First-principles data

We ran DFT-PBEsol on BiSrNO2 (I4/mcm) (pressurized to 5 GPa) and found that its volume strain εV is -4.139 %.
We ran DFT-PBEsol on MnTa (Pmmn) (remark: not the ground state) and found that its calculated band gap is 0.00 eV.
When Hg2PbS2Se (P3m1) is calculated with DFT-HSE06, the calculated minimum direct energy gap is 0.716 eV.
We ran Stillinger-Weber (force field) on wurtzite CdS and found that its shear modulus (VRH average) is 41.72 GPa, its Hill-averaged Young's modulus is 101.9 GPa, its elastic modulus C11 is 118.8 GPa, its elastic modulus C12 is 34.38 GPa, its elastic modulus C13 is 30.01 GPa and its elastic modulus C33 is 123.2 GPa. When it is measured, the shear modulus is 15 GPa (hexagonal, 293 K, polycrystal average from single-crystal data), the Young's modulus is 42 GPa (hexagonal, 293 K, polycrystal average from single-crystal data), the C11 is 90.7 GPa, the C12 is 58.1 GPa (wurtzite, 300 K), the C13 is 47.9 GPa and the C33 is 93.6 GPa.
When Ga4Te2SeS (P3m1) is calculated with SevenNet-l3i5+D3(BJ) (machine-learned potential), the cell volume per atom is 27.1 Å^3/atom.
When Pd5TlAs (palladium thallium arsenide) (P4/mmm) ([100] axis strained uniaxially by -2%) is calculated with SCAN, the electronic density of states near the Fermi level (within about 0.2 eV) is 0.153 states/eV per atom.
When La2PbTiO6 (I4/m) is calculated with DFT-PBE, the calculated band gap is 1.53 eV.
We ran DFT-PBE on rhombohedral BiFeO3 (R3c) and found that its magnetic moment per atom is 0.00 μB/atom. As measured, BiFeO3 (perovskite) has a saturation moment per atom of 0.01 μB (in a saturating field, 5 K, weak ferromagnetism of canted antiferromagnet, epitaxial film, SQUID magnetometry).
We ran PBE+D3(BJ) on HgS (P3121) (remark: doubtful) and found that its electronic density of states near the Fermi level (within about 0.4 eV) is 0.274 states/eV per atom.
When HfTi2CN2 (Imm2) ([100] axis strained uniaxially by +1%) is calculated with PET-OMAD-S (machine-learned potential), the cell volume per atom is 10.3 Å^3/atom.
When Mn2P2S3Se3 (R3) is calculated with rev-vdW-DF2, the magnetic moment per atom is 0.00 μB/atom.
We ran PBEsol0 on WMoO6 (tungsten molybdenum oxide) (P4mm) and found that its calculated minimum direct energy gap is 1.863 eV.